compound  symmetry  expt.  functional  remark  result
hexagonal GdAu2  P6/mmm  -  DFT-r2SCAN  -  maximum magnetic moment on an individual atom 7.18 μB; magnetization 1.32 T; absolute spin polarisation at the Fermi level 9 %; FM stabilisation energy against the most favourable competing order 12 meV per magnetic atom
VO2(R)  -  -  DFT-HSE06  -  maximum magnetic moment on an individual atom 0.82 μB; magnetization 0.40 T; FM stabilisation energy against the most favourable competing order 4 meV per magnetic atom
triclinic Hg5O4Cl2  P-1  -  r²SCAN+D4  -  E_form -0.52 eV per atom
MgZn2P2  I41/acd  -  HSEsol  -  E_form -0.43 eV per atom
orthorhombic BaCrF4  Fddd  -  r²SCAN+U  -  crystal density 4.36 g/cc
monoclinic MnV2O7  P21/c  -  r²SCAN+U  -  magnetic moment per atom 0.00 μ_B/atom
Ba3Dy2O3(BO3)2  P63/mmc  -  DFT-HSE06  4f levels left out  theoretical minimum direct band gap 4.83 eV
tetragonal Ba3FeO5  I4/mcm  -  DFT-PBE  -  maximum magnetic moment on an individual atom 2.64 μB; magnetization 0.00 T; absolute spin polarisation at the Fermi level 0.0 %; FM stabilisation energy against the most favourable competing order -5 meV per magnetic atom
cubic CsBa2Tl  Fm-3m  -  DFT-r2SCAN  -  atomic volume 44.0 Å3/atom
Ra2MgUO6  Fm-3m  -  DFT-HSE06  -  theoretical band-gap energy 3.82 eV
beta-CuI  P-3m1  CuI (zincblende, F-43m): electronic permittivity 5.5  DFT-r2SCAN  -  electronic dielectric permittivity εel (r2SCAN meta-GGA) 5.35
tetragonal K2BaO2  I-42d  -  DFT-r2SCAN  -  crystal density 3.37 g/cc; energy above the convex hull of competing phases 71 meV/atom; cohesive energy of the solid 3.62 eV per atom
tetragonal CaZnF4  I41/a  volume 13.00 Å³/atom (diffraction)  r²SCAN0  -  atomic volume 12.5 Å3/atom
CsMnCrTe2  Cccm  -  DFT-r2SCAN  -  E_form -0.78 eV per atom
MnSe  P-3m1  -  r²SCAN+rVV10  -  magnetic moment per atom 0.00 μ_B/atom
Ba6FeO7  Immm  -  r²SCAN+U  -  crystal density 5.96 g/cc; energy above the convex hull of competing phases 17 meV/atom